Calculations on In3BAs4 [Amm2, orthorhombic] with r²SCAN yield an enthalpy of formation of -0.1 eV atom⁻¹.
Calculations on Nb4O5 [I4/m, tetragonal] with r²SCAN yield a DOS near E_F (about ±0.2 eV) of 0.344 states/eV per atom.
Calculations on FeNiSi [P63/mmc] with PBEsol+DMFT yield a largest long-lived d-shell local moment in the paramagnetic state of 1.140 μ_B, a max. instantaneous d moment of 1.989 μ_B and a mass enhancement m*/m of 2.379.
With HSE06, we obtain for Rb2VCl2Br4 [I4/mmm, tetragonal] (UUD spin structure) a largest on-site spin moment of 1.049 μ_B.
With HSE06, we obtain for Al4BSb5 [I-4m2] a ρ_calc of 4.488 g cm⁻³, an avg. NN distance r_NN of 2.576 angstrom, a cell length a of 4.207 angstrom, a lattice constant c of 30.42 angstrom and a mean Sb-site bond distance (CN = 4) of 2.599 angstrom.
Calculations on Bi4SSe3Te2 [R3m, rhombohedral] with PET-OMAD-S+D3(BJ) (machine-learned potential) yield an enthalpy of formation of -0.3 eV atom⁻¹.
Calculations on SbSe2 [C2/m, monoclinic] (ε_biax = +1% in the (001) plane) with r2SCAN+D3(BJ) yield a directionally averaged hole effective mass (harmonic mean) of 0.236 m0, an E(ε) − E(0) of 1.533 meV atom⁻¹ and an average in-plane stress (σ_xx + σ_yy)/2 (tensile > 0) of 0.892 GPa.
Calculations on HfCd [P4/nmm, tetragonal] (cell parameters taken from HfAg) with PBEsol yield an avg. NN distance r_NN of 2.872 angstrom and a mean Cd-site bond distance (CN = 14) of 3.079 angstrom.
Calculations on SnCd3S4 [Pm, monoclinic] with PBEsol yield a low-frequency dielectric constant of 13.
With PBEsol, we obtain for CoO [F-43m, cubic] (moments at tetrahedral angles) (remark: doubtful) a largest on-site spin moment of 1.764 μ_B and a ΔE with respect to the parallel-spin start of -35.37 meV per Co atom. When CoO (Fm-3m) is measured, the ordered moment is 3.8 μB (for Co, bulk).
With r2SCAN+SOC, we obtain for Zr2Ti2IrCu [P4/mmm] a volume of 17 A^3/atom.
With HSE06, we obtain for MgCoAu2B [P4/mmm] (on the lattice of MgCoCu2B) a DOS near E_F (about ±0.2 eV) of 0.197 states/eV per atom, an electron spin polarization in an energy window around E_F of 1.85 % and a largest on-site spin moment of 1.558 μ_B.
Calculations on Ta2Ir5RuSi4 [I4/mmm] with r²SCAN yield a volume of 14 A^3/atom.
With SCAN0, we obtain for ordered In0.75Ga0.25N [R-3m, rhombohedral] a theoretical minimum direct energy gap of 2.451 eV.
Calculations on CsRbNaAs [P63mc, hexagonal] (at p = 1 GPa) with PBEsol yield an electron effective mass of 0.14 m0.
Calculations on InAl2 [P-3m1, trigonal] (ε_biax = -1% in the (0001) plane) with vdW-DF-cx yield a DOS near E_F (about ±0.2 eV) of 0.417 states/eV per atom and a mean Fermi speed of 12.92 10⁵ m/s.
With WC, we obtain for Ag3AsS4 [Pmn21] (at 2 GPa) a theoretical energy band gap of 0.6 eV.
With r²SCAN, we obtain for Na2AlNiO4 [P2/m, monoclinic] (at p = 4 GPa) (remark: not the ground state) a largest on-site spin moment of 0.892 μ_B.
With r²SCAN, we obtain for AsOF [Cc] (+3% biaxial strain in the (100) plane) an electron effective mass of 0.89 m0.
With r²SCAN, we obtain for Cr2C [Fddd, orthorhombic] (ε_biax = -3% in the (001) plane) a DOS near E_F (about ±0.4 eV) of 0.696 states/eV per atom and an average in-plane stress (σ_xx + σ_yy)/2 (tensile > 0) of -22.22 GPa.
Calculations on InGaAl8As4P6 [Pm, monoclinic] (ε_biax = -0.75% in the (001) plane) with PET-OMAD-S (machine-learned potential) yield a volume of 22 A^3/atom.
Calculations on V11Co [Immm, orthorhombic] ([001] axis strained uniaxially by +1.2%) with PBEsol+DMFT yield a largest long-lived d-shell local moment in the paramagnetic state of 0.291 μ_B, a max. instantaneous d moment of 1.914 μ_B and a mass enhancement m*/m of 1.315.
With PBEsol, we obtain for NbWMo [C2/m] (at 16 GPa) (remark: doubtful: the average over energy may be far from the value at the Fermi level itself, and can even change the other way) a DOS near E_F (about ±0.2 eV) of 0.463 states/eV per atom.
Calculations on TiZr6Bi [P3] with HSE06 (remark: doubtful: it includes the strain energy of another functional's geometry) yield an energy relative to the Pm-3 ordering of 3.055 meV atom⁻¹.
Calculations on AcInOSe2 [P4/nmm, tetragonal] (cell parameters taken from AcInOS2) with RS-DDH yield a theoretical energy band gap of 1.5 eV.
Calculations on YZnSn [P63/mmc, hexagonal] (ε_biax = +0.5% in the (0001) plane) with HSE06 yield a theoretical energy band gap of 0.0 eV.
Calculations on Ag4SeO5 [I4/m, tetragonal] with PET-OMAD-S (machine-learned potential) yield a volume of 12 A^3/atom.
With PBEsol, we obtain for Zn4Cu3 [I4/mmm] (-3% uniaxial strain along [110]) a DOS near E_F (about ±0.2 eV) of 0.237 states/eV per atom and a uniaxial stress (+ tensile, − compressive) of -1.910 GPa.
With vdW-DF-C09, we obtain for Rb2CaSe2O8 [R-3m, rhombohedral] (ε_biax = -0.75% in the (0001) plane) a theoretical minimum direct energy gap of 3.864 eV.
With SOGGA, we obtain for TiAg2Al [Fm-3m, cubic] (remark: without LO-TO splitting) an ω_max(Γ) of 240 cm^-1.
With r²SCAN, we obtain for CrB-type NbB ([100] axis strained uniaxially by -2%) a volume of 11 A^3/atom. When unstrained NbB (Cmcm) is measured, the volume is 11.39 Å³/atom (diffraction).
With PET-OMat-S (machine-learned potential), we obtain for Pd2Ge2TeSe [P21, monoclinic] a bulk modulus B_0 of 91 GPa.